1. AlBN2 (#8), -0.75% (001) biaxial strain: r2SCAN+rVV10 volume 9 Å³/atom
2. ScHfTaO6 (scandium hafnium tantalum oxide) (#102): GGA-PBEsol volume 12 Å³/atom
3. CuInW2O8 (copper indium tungsten oxide) (#15): HSE06 hybrid DFT volume 12 Å³/atom [experiment: volume 11.68 Å³/atom (diffraction)]
4. SrPdP (strontium palladium phosphide) (#187): r2SCAN meta-GGA volume 22 Å³/atom